DFT results

NbZr3O8 (R-3m), under 2.5 GPa pressure / r²SCAN+rVV10 (remark: doubtful: the average over energy may be far from the value at the Fermi level itself, and can even change the other way) / average DOS within approximately ±0.4 eV of the Fermi level 0.321 states/eV per atom
SnSi2 (C2/m), +1% strain applied along the [001] axis / GFN1-xTB (tight binding) / V/N 23.7 Å³ per atom
ordered GeS0.5Se1.5, atomically thin sheet / DFT-PBE / E_vac − EF 5.67 eV
ScIn2GaO6 (P-6m2) / HSEsol / calculated Eg 3.13 eV
ZrPb3S8, atomically thin sheet, lattice fixed to that of ZrSn3S8 / hybrid DFT (HSE06) / valence band maximum below the vacuum level 7.06 eV
ordered Ga0.5Al0.5As0.5P0.5 (Pm), -3% strain applied along the [010] axis / optB88-vdW / calculated Eg 1.02 eV
Ba2ZrPbO6 (P4/mmm) / rSCAN (remark: doubtful: it includes the strain energy of another functional's geometry) / formation enthalpy -2.80 eV per atom
PbGe4Se3Te2 (R3m) / DFT-PBEsol / calculated Eg 0.31 eV
alpha-quartz SiO2 (P3221) / rSCAN / total-energy difference E − E_P3121 0.00 meV atom⁻¹
ordered Hf0.5Ti0.5O2 (Pmn21) / CHGNet 0.3.0 (machine-learned potential) / V/N 17.9 Å³ per atom
Hf3NbO8 (P-4m2) / WC (remark: doubtful) / average DOS within approximately ±0.4 eV of the Fermi level 0.261 states/eV per atom
BaAl2HfO6 (P4/mmm), lattice fixed to that of PbAl2HfO6 / DFT-PBE / mean nearest-neighbour distance 1.994 Å / mean bond length between the Ba site and its 12 nearest neighbours 2.784 Å
ordered Cd0.5Zn0.5Te (P-4m2) / DFT-PBE / frequency of the lowest Γ-point optical mode (negative values denote imaginary frequencies) 45.91 cm^-1
PbSi3Ge4 (Pmm2) / DFT-PBE (remark: doubtful) / average DOS within approximately ±0.2 eV of the Fermi level 0.057 states/eV per atom
Cs3ZnCl5 (I4/mcm), -3% strain applied along the [110] axis / DFT-PBEsol (remark: doubtful) / orientationally averaged effective hole mass (harmonic average) 1.931 mₑ
α-NaOH (Cmcm), under biaxial strain of +1.5% in the (001) plane / DFT-PBEsol / calculated smallest valence-to-conduction band gap at the same k-point 2.885 eV
YInAl2N4 (P2/m) / HSE06@PBE / calculated Eg 2.60 eV
Ti2HfCN2 (I4/mmm), -3% strain applied along the [001] axis / DFT (r2SCAN) / calculated Eg 0.00 eV
YAlN2 (C2/m) / revTPSS / orientationally averaged effective hole mass (harmonic average) 0.940 mₑ
BaSr2Ti3O9 (Cmmm) / DFT-PBEsol / calculated smallest valence-to-conduction band gap at the same k-point 1.981 eV
BaCaHf2O6 (I-42m) / MACE-MPA-0+D3(BJ) (machine-learned potential) (remark: without LO-TO splitting) / highest-frequency Γ mode without LO–TO splitting 788 cm^-1
FeCoNi (P3m1), +2% strain applied along the [0001] axis / r²SCAN+rVV10 / net spin moment 1.75 μ_B/atom; vs expt.: unstrained Fe0.3333Co0.3333Ni0.3333 (alloy, Fm-3m): saturation moment per atom = 1.7 μB (5 K, SQUID magnetometry)
Ge5HfN8 (I-4) / DFT (LDA) / calculated smallest valence-to-conduction band gap at the same k-point 1.663 eV
ordered Hg0.25Zn0.75S0.5Te0.5 (P3m1), under biaxial strain of -1% in the (0001) plane / Stillinger-Weber (force field) / energy difference ΔE with respect to the unstrained lattice 2.624 meV atom⁻¹ / average in-plane normal stress (+ tensile, − compressive) -1.717 GPa